Simulation summary

PBEsol gives TiWAsP (Imm2) an enthalpy of formation of -0.71 eV atom⁻¹.
PET-OMat-S (machine-learned potential) predicts that N substituting for P (N<sub>P</sub>) (site 2 of 3) in In<sub>5</sub>AlP<sub>4</sub>As<sub>2</sub> (Cm) (site fraction 1/12) has a substitutional energy of 0.95 eV.
PBEsol predicts that the (11-20) face of InY<sub>2</sub>AlN<sub>4</sub> (P3m1) (slab thickness = 7.2 Å) has an ionization potential (IP) of 3.83 eV.
PBEsol gives the (11-20) face of TiTaCN (R3m) (slab thickness = 9.2 Å) (remark: doubtful) a D(E) averaged from about 0.2 eV below to about 0.2 eV above E<sub>F</sub> of 0.307 states/eV per atom.
PBE predicts that a neutral Li vacancy (site 1 of 2) in Li2TaNbO6 (R3) (40-atom cell) has a theoretical maximum gap around the Fermi energy of 4.114 eV and a theoretical HOMO-LUMO gap of 0.000 eV.
r2SCAN+rVV10 predicts that H2FeO2 (P-3m1) has a largest local magnetic moment (spin contribution) of 3.675 μB. In the lab, it shows an ordered moment of 3.5 μB (for Fe, 10 K, neutron powder diffraction).
r2SCAN gives a neutral missing N atom (v<sub>N</sub>) in Zr<sub>2</sub>CN (P4/mmm) (32-atom supercell, referenced to the pure elements) a defect formation enthalpy ΔH<sub>f</sub> of 3.87 eV.
MACE-MPA-0 (machine-learned potential) predicts that InGa<sub>3</sub>PAs<sub>2</sub>Sb (Pmm2) has a volume of 25.8 A^3/atom.
PBE predicts that the (100) face of TaNbN<sub>2</sub> (Imm2) (slab thickness = 7.3 Å) (remark: doubtful: it includes the strain energy of another functional's geometry) has a surface energy per unit area of 3.16 J/m².
r2SCAN predicts that the (10-10) face of VMoN<sub>2</sub> (P-3m1) (slab thickness = 9.6 Å) has a mean distance to the closest neighbouring atom of 2.033 Å, a slab thickness d between the centres of the outermost atoms of 8.531 Å and a shortest interatomic distance d<sub>min</sub> of 1.944 Å.
PBE gives the (010) surface of ScNb2VB4 (Amm2) (5.0 Å film) an electron work function of 3.79 eV.
r2SCAN predicts that the (10-10) face of wurtzite CdSe (P6<sub>3</sub>mc) (slab thickness = 3.8 Å) has a CBM depth below vacuum of 3.70 eV. Experimentally, CdSe (wurtzite, P63mc) has an electron affinity of 4.95 eV (300 K).